Ta$_{2}$WMoC$_{4}$ (Amm2, #38), (010) biaxial strain, ε = +3% by r2SCAN meta-GGA → atomic volume 11.5 Å³ per atom
Sr$_{3}$LaSi$_{8}$ (R32, #155) by SevenNet-0 (machine-learned potential) → atomic volume 23.2 Å³ per atom
Ta$_{2}$Ti$_{2}$CN$_{3}$ (Cm, #8) by GGA-PBEsol → atomic volume 11.8 Å³ per atom
PbCd$_{6}$HgSe$_{8}$ (Pm, #6), (001) biaxial strain, ε = +1.5% by GGA-PBEsol → atomic volume 29.9 Å³ per atom
NaLiTaNbO$_{6}$ (R3, #146) by GGA-PBEsol → atomic volume 12.0 Å³ per atom
K$_{2}$Pb$_{2}$PSb (P3m1, #156) by rev-vdW-DF2 → atomic volume 35.6 Å³ per atom
cubic perovskite BaGeO3 (Pm-3m), started as C2/m by rigid-ion Morse (force field) → atomic volume 12.0 Å³ per atom
TaRuIrCo (Pmmm, #47), at 7.5 gigapascals by GGA-PBE → atomic volume 13.7 Å³ per atom
ordered Al$_{0.5}$Ga$_{0.5}$N (P3m1, #156), [1$\bar{1}$00] axis strained uniaxially by -0.5% by SevenNet-0 (machine-learned potential) → atomic volume 11.1 Å³ per atom
Sr3HfSn2O9 (P4/mmm) by SevenNet-l3i5 (machine-learned potential) → atomic volume 14.0 Å³ per atom
Ti2TaVC4 (C2/m), -4.5% biaxial strain in the (001) plane by GFN1-xTB (tight binding) → atomic volume 8.1 Å³ per atom
Mn$_{2}$OS (P$\bar{6}$m2, #187), at 10 gigapascals by AM05 → atomic volume 10.0 Å³ per atom
TaSi4C3Ge2 (P3m1) by GFN1-xTB (tight binding) → atomic volume 14.6 Å³ per atom
ordered Sn$_{0.25}$Si$_{0.75}$ (Pmma, #51), [010] axis strained uniaxially by +3% by GGA-PBE → atomic volume 24.0 Å³ per atom
LuY$_{2}$N$_{3}$ (P$\bar{3}$m1, #164) by MACE-MPA-0 (machine-learned potential) → atomic volume 14.4 Å³ per atom
Mo4S4SeTe3 (Pm), +1% biaxial strain in the (001) plane by r2SCAN+D3(BJ) → atomic volume 21.8 Å³ per atom
chalcopyrite AgGaS$_{2}$, initial symmetry I$\bar{4}$2d by PBE+D3(BJ) → atomic volume 21.6 Å³ per atom; vs experiment: volume 21.15 Å³/atom (diffraction)
MoGeHf (I4mm) by optB86b-vdW → atomic volume 17.1 Å³ per atom
Ga$_{4}$P$_{3}$N (P$\bar{4}$3m, #215) by DFT-LDA → atomic volume 17.3 Å³ per atom
Ag$_{2}$GaVTe$_{4}$ (I$\bar{4}$, #82), [001] axis strained uniaxially by +3% by SevenNet-0 (machine-learned potential) → atomic volume 31.5 Å³ per atom
Sc$_{2}$InN$_{3}$ (Immm, #71) by SevenNet-l3i5 (machine-learned potential) → atomic volume 12.1 Å³ per atom
α-quartz SiO$_{2}$, (0001) biaxial strain, ε = +0.8% by Vashishta (force field) → atomic volume 12.7 Å³ per atom; vs experiment: unstrained SiO2 (P3121): volume 12.56 Å³/atom (diffraction)
La4P2Se3 (P-6m2) by GGA-PBE → atomic volume 31.6 Å³ per atom
ZnS (P42/mnm) by PET-OMat-S (machine-learned potential) → atomic volume 21.2 Å³ per atom; vs experiment: ZnS (4-layer polytype, P63mc): volume 19.81 Å³/atom (diffraction)
La$_{2}$Ti$_{2}$O$_{7}$ (Cmc2$_{1}$, #36) by PET-MAD-S 1.6 (machine-learned potential) → atomic volume 12.6 Å³ per atom; vs experiment: La2Ti2O7 (P21): volume 12.65 Å³/atom (diffraction)
TaInB4 (Pmmm) by GGA-PBE → atomic volume 10.3 Å³ per atom
Ca$_{4}$ZnO$_{5}$ (I4/mmm, #139), [001] axis strained uniaxially by -3% by PET-MAD-S 1.6+D3(BJ) (machine-learned potential) → atomic volume 12.6 Å³ per atom
CoCrF5 (Cmcm) by PBE+U → atomic volume 13.2 Å³ per atom
CoPdSi$_{2}$ (P2$_{1}$, #4) by MACE-MPA-0 (machine-learned potential) → atomic volume 12.4 Å³ per atom
ZrMoRu$_{2}$N$_{2}$ (P4mm, #99) by GGA-PBEsol → atomic volume 12.6 Å³ per atom
NiSi (Pmmn, #59), (100) biaxial strain, ε = +1.2% by PET-MAD-S 1.6 (machine-learned potential) → atomic volume 11.4 Å³ per atom; vs experiment: unstrained NiSi (Pnma): volume 12.15 Å³/atom (diffraction)
InAlO$_{3}$ (R3c, #161) by PET-OMAD-S+D3(BJ) (machine-learned potential) → atomic volume 10.0 Å³ per atom